Crystal & Space group & Case & Theory & Mean atomic volume [Å³ per atom] & experiment \\
\hline
In3Ni2 & P-3m1, #164 & - & PBEsol & 17.3 & volume = 17.65 Å³/atom (diffraction) \\
Mg2CaSb2 & P-3m1, #164 & - & PET-OMAD-S+D3(BJ) (machine-learned potential) & 26.3 & volume = 28.51 Å³/atom (diffraction) \\
Mo4Cr2NbHf & P4/mmm, #123 & - & r²SCAN & 15.3 & - \\
Ni3In4 & I4/mmm & - & PET-OMat-S (machine-learned potential) & 17.1 & - \\
LaSbO3 & P21/m, #11 & - & MACE-MPA-0 (machine-learned potential) & 17.1 & - \\
PbMnNaO4 & Cmcm, #63 & - & PBE+U & 15.8 & - \\
GaCuS2 & R-3m, #166 & -1.5% biaxial strain in the (0001) plane & SevenNet-l3i5 (machine-learned potential) & 15.7 & unstrained GaCuS2 (I-42d): volume = 18.72 Å³/atom (diffraction) \\
Ti2SrBaO6 & R3m, #160 & -3% biaxial strain in the (0001) plane & PET-MAD-S 1.6 (machine-learned potential) & 11.9 & - \\
TiSSe & P3m1, #156 & - & LDA & 18.8 & - \\
Ga5PAs4 & I-4, #82 & - & PET-OMat-S (machine-learned potential) & 23.2 & - \\
InLiCs2Cl6 & Fm-3m, #225 & - & r²SCAN & 27.6 & InLiCs2Cl6 (R-3m): volume = 28.02 Å³/atom (diffraction) \\
ScYAl2O6 & I-42m & - & SevenNet-l3i5 (machine-learned potential) & 10.0 & - \\